Simulation summary

[r2SCAN+D3(BJ)] SnGeSe4, 2D sheet: calculated bandgap = 0.51 eV
[PBEsol] In2GaAs2Sb(010) surface in Imm2, No. 44, 12.9 Å film: calculated bandgap = 0.52 eV
[HSE06@PBE] Ga2O3 in R-3, (11-20) surface, 7.6 Å film: calculated bandgap = 3.58 eV [lab value: Ga2O3 (phase not stated): band gap 4.8 eV (native surface oxide on Ga)]
[PBE+D3(BJ)] BiBr3 in C2/m, sheet, 2 layers: calculated bandgap = 2.86 eV
[PBEsol] HfZrCN in R3m, (11-20) surface, 9.7 Å film: calculated bandgap = 0.00 eV
[HSEsol] PbCdSeTe in R3m, No. 160 (remark: doubtful: the step to a band edge, which was taken from another method's bands, may not hold here): calculated bandgap = 0.44 eV
[HSE06@PBE] B2NP(11-20) surface in R3m, No. 160, 8.6 Å film: calculated bandgap = 1.09 eV
[PBEsol] Al3Ni(111) surface in Pm-3m, No. 221, 6.7 Å film: calculated bandgap = 0.00 eV [lab value: bulk Al3Ni (Pnma): band gap 0 eV (metallic, no gap)]
[PBEsol+D3(BJ)] Ga2SeS in P-3m1, No. 164, 2D sheet, 2 layers: calculated bandgap = 1.68 eV
[PBE0@PBE] Sr2F3Cl in R3m: calculated bandgap = 7.97 eV
[PBE] SnSi2Ge3 in I-4m2, No. 119 (remark: doubtful: the gap is so narrow that the bands may be crossed or inverted): calculated bandgap = 0.05 eV
[mBJ] Ca12N4AsP3 in Pm, No. 6: calculated bandgap = 1.90 eV
[PBE] SiSn(010) surface in Cm, No. 8, 8.4 Å film, hydrogen-capped: calculated bandgap = 1.00 eV
[PBE] BeGePAs in R3m, No. 160: calculated bandgap = 0.00 eV
[HSE06@PBE] Sb4PO4Cl in C2/m, No. 12: calculated bandgap = 0.65 eV
[PBEsol0] KInTe2 in I4/mcm, No. 140: calculated bandgap = 2.17 eV
[r2SCAN] β-silicon nitride(0001) surface in P6_3/m, No. 176, 7.3 Å film: calculated bandgap = 2.36 eV [lab value: bulk Si3N4 (amorphous): band gap 5.0 eV (approximate value)]
[r2SCAN] chalcopyrite cadmium germanium arsenide(110) surface, 4.2 Å film: calculated bandgap = 1.14 eV [lab value: bulk CdGeAs2 (chalcopyrite, I-42d): band gap 0.54 eV]
[r2SCAN0] ZrTiO4 in Pmma, (100) surface, 7.8 Å film: calculated bandgap = 5.09 eV [lab value: bulk ZrTiO4 (alloy, Pbcn): band gap 3.65 eV (diffuse reflectance at room temperature)]
[LDA] monoclinic copper germanium sulfide in Cc, No. 9 (remark: doubtful: the gap is so narrow that the bands may be crossed or inverted): calculated bandgap = 0.12 eV [lab value: band gap 1.65 eV (powder, 295 K, quantum-efficiency edge)]
[PBE] Y3Sc2InN6 in Cm, No. 8: calculated bandgap = 0.67 eV
[PBE0] SbI3Cl5F3 in P1, No. 1: calculated bandgap = 3.23 eV
[PBE] pyrite-type zinc diselenide(110) surface, 4.4 Å film: calculated bandgap = 1.02 eV
[r2SCAN0] Ge2COS in Cc, No. 9: calculated bandgap = 3.42 eV
[HSE06] ilmenite-type magnesium metastannate(11-20) surface, 10.6 Å film: calculated bandgap = 2.87 eV [lab value: MgSnO3 (phase not stated): optical gap 3.38 eV (film, direct allowed, spray-deposited from 1:1 Mg:Sn solution, annealed at 500 C, Tauc plot)]
[LDA] Hf3W3Mo2N8 in Pm: calculated bandgap = 0.00 eV
[PBE] WMoC(010) surface in P2_12_12, No. 18, 5.2 Å film: calculated bandgap = 0.00 eV
[HSE06@PBE] ZnGa2S4 in I-42m, (101) surface, 9.3 Å film: calculated bandgap = 3.20 eV
[RPBE] PtTeSe, 2D sheet: calculated bandgap = 1.14 eV
[PBEsol] ThSi2-type barium digermanide(110) surface, 8.3 Å film: calculated bandgap = 0.00 eV [lab value: bulk BaGe2 (orthorhombic, Pnma): band gap 1.0 eV]
[PBEsol] SnPtS4, 2D sheet: calculated bandgap = 1.29 eV
[PBE0] Zr2NiPdSn2 in P-4m2, No. 115: calculated bandgap = 0.92 eV